{"formula": "orthorhombic ordered Ta0.5Nb0.5P", "sg": "Imm2", "case": "+1% axial strain in the [100] direction", "xc": "r2SCAN meta-GGA", "volume [Å^3/atom]": 16}
{"formula": "rhombohedral Al2Ta5C3", "sg": "R-3m", "case": "4 GPa", "xc": "DFT (PBE)", "volume [Å^3/atom]": 14}
{"formula": "tetragonal ordered Mg0.5Hg0.5Se", "sg": "P-4m2", "xc": "PET-OMAD-S (machine-learned potential)", "volume [Å^3/atom]": 27}
{"formula": "HfZr4TiN6", "sg": "Pm", "xc": "DFT (PBEsol)", "volume [Å^3/atom]": 11}
{"formula": "monoclinic VTaO5", "sg": "P2/m", "xc": "AM05", "volume [Å^3/atom]": 13, "experiment": "VTaO5 (Pnma): volume 16.19 Å³/atom (diffraction)"}
{"formula": "orthorhombic MoNbC2", "sg": "Pmm2", "case": "biaxial ε_∥ = +1%, (001) plane", "xc": "CHGNet 0.3.0 (machine-learned potential)", "volume [Å^3/atom]": 11}
{"formula": "LaBiAl2O6", "sg": "R32", "case": "at 8 GPa", "xc": "DFT (PBE)", "volume [Å^3/atom]": 11}
{"formula": "rhombohedral AlYO3", "sg": "R-3c", "case": "4 GPa", "xc": "DFT-LDA", "volume [Å^3/atom]": 10, "experiment": "AlYO3 (P63/mmc) at ambient pressure: volume 12.34 Å³/atom (diffraction)"}